First-principles data

Q: What does r2SCAN+D3(BJ) give for fluorine (F) [R-3m] (at 8 GPa) (remark: doubtful: two programs disagree under rVV10)?
A: The V/N is 10.3 Å³/atom.

Task: estimate the DFT-HSE06 result for B6NP5 [Pmm2].
Answer: V/N 10.5 Å³/atom

Task: estimate the DFT-PBEsol result for Au2SnBi [Cm].
Answer: V/N 23.8 Å³/atom

Task: estimate the BEEF-vdW result for CH5NSe2 [Pc] (at 4 GPa).
Answer: V/N 12.6 Å³/atom

Q: What does DFT-PBEsol give for TaNbO5 [Immm]?
A: The V/N is 13.8 Å³/atom.

Q: What does MACE-MPA-0 (machine-learned potential) give for Pt4BSi [C2/m]?
A: The V/N is 14.4 Å³/atom.

Measurements on VTe2 (C2/m) find a volume of 24.47 Å³/atom (diffraction).
Q: What does rev-vdW-DF2 give for VTe2 [P63mc]?
A: The V/N is 25.2 Å³/atom.

Task: estimate the SevenNet-l3i5 (machine-learned potential) result for ZrNb2Si3Ge3 [C2].
Answer: V/N 16.2 Å³/atom

Q: What does BEEF-vdW give for Pt2SnSi2 [P63/mmc]?
A: The V/N is 18.3 Å³/atom.

Task: estimate the SevenNet-0 (machine-learned potential) result for Fe2CoPt2Ni3 [Pmmm] (at 16 GPa).
Answer: V/N 11.3 Å³/atom

Q: What does optB88-vdW give for BaCaSbH [P63mc]?
A: The V/N is 32.4 Å³/atom.

Task: estimate the DFT-PBEsol result for Ga2GeO5 [C2/c].
Answer: V/N 11.2 Å³/atom

Task: estimate the r2SCAN+rVV10 result for SnS2O8 [C2/m].
Answer: V/N 12.7 Å³/atom

Task: estimate the DFT-r2SCAN result for W2Pt4Ni3 [C2/m] (-1.2% [100] uniaxial strain).
Answer: V/N 13.6 Å³/atom

Q: What does DFT-PBEsol give for TiMnRh2 [Pmmm]?
A: The V/N is 13.8 Å³/atom.

In experiments on C18H10Cl2N2O4 (P21/c), the volume is 10.73 Å³/atom (300 K, diffraction).
Task: estimate the r2SCAN+D3(BJ) result for C18H10Cl2N2O4 [P21/c].
Answer: V/N 10.0 Å³/atom

Task: estimate the PET-MAD-S 1.6 (machine-learned potential) result for BaZnAsF [P4/nmm].
Answer: V/N 21.5 Å³/atom

Q: What does r2SCAN+D4 give for Li2CeN2 [P-3m1]?
A: The V/N is 11.9 Å³/atom.

Q: What does DFT-PBEsol give for SrAuAs [P-6m2] (+1.6% isotropic strain within the (0001) plane)?
A: The V/N is 24.7 Å³/atom.

Task: estimate the AM05 result for La3SnN2 [I4/mmm] (at 3 GPa).
Answer: V/N 23.4 Å³/atom

Task: estimate the DFT-PBEsol result for Zn7HgSe7Te [P3m1] (+2% uniaxial strain along [0001]).
Answer: V/N 24.1 Å³/atom

Task: estimate the DFT-HSE06 result for RhAgNiAl5 [P3m1] (at 4 GPa).
Answer: V/N 14.7 Å³/atom

Task: estimate the DFT-r2SCAN result for Hf2NbGeO8 [Cmmm].
Answer: V/N 11.6 Å³/atom

Q: What does DFT-PBEsol give for Pb2BiTaO6 [C2/m] (-3% isotropic strain within the (100) plane)?
A: The V/N is 14.3 Å³/atom.

Task: estimate the DFT-HSE06 result for Rb2AgTlF6 [C2/m] (-1% [100] uniaxial strain).
Answer: V/N 18.7 Å³/atom

Experiment gives In2Te3 (F-43m) a volume of 35.18 Å³/atom (diffraction).
Q: What does DFT-PBEsol give for indium(III) telluride (In2Te3) [Fdd2]?
A: The V/N is 29.3 Å³/atom.

Q: What does MACE-MPA-0 (machine-learned potential) give for Cd3HgSeS3 [Imm2]?
A: The V/N is 27.4 Å³/atom.

Q: What does DFT-PBEsol give for AuSn2Sb3 [Cc]?
A: The V/N is 33.3 Å³/atom.

Task: estimate the BEEF-vdW result for LaCoAl6 [P4/mmm].
Answer: V/N 18.7 Å³/atom

Q: What does vdW-DF-cx give for In2NAs [R3m]?
A: The V/N is 21.9 Å³/atom.

Q: What does DFT-HSE06 give for UCd2P2O10 [C2/m]?
A: The V/N is 14.5 Å³/atom.

Task: estimate the BEEF-vdW result for CaFeIrGe2 [I-4m2].
Answer: V/N 17.8 Å³/atom